Task: estimate the optPBE-vdW result for NaCuHgSnSe4 (I-4) (+2.4% biaxial strain in the (110) plane).
Answer: average volume per atom 29.5 A^3/atom

Task: estimate the rVV10 result for AlSH (P1).
Answer: average volume per atom 19.0 A^3/atom

Q: What does OFR2 give for Ca2Cu2SbAs (Imma)?
A: The average volume per atom is 20.7 A^3/atom.

Q: What does r2SCAN meta-GGA give for Mg3Zn2Te5 (I-4m2)?
A: The average volume per atom is 31.7 A^3/atom.

Task: estimate the DFT (PBEsol) result for CsNaS (P63/mmc).
Answer: average volume per atom 31.2 A^3/atom
In experiments on CsNaS (P4/nmm), the volume is 30.43 Å³/atom (diffraction).

Q: What does optB88-vdW give for Na2LaBiSe4 (P2/m)?
A: The average volume per atom is 28.1 A^3/atom.

Q: What does HSE06 hybrid DFT give for SnPd2Cu (Fm-3m)?
A: The average volume per atom is 15.5 A^3/atom.

Q: What does PET-OMat-S (machine-learned potential) give for YMoN3 (Ama2)?
A: The average volume per atom is 14.8 A^3/atom.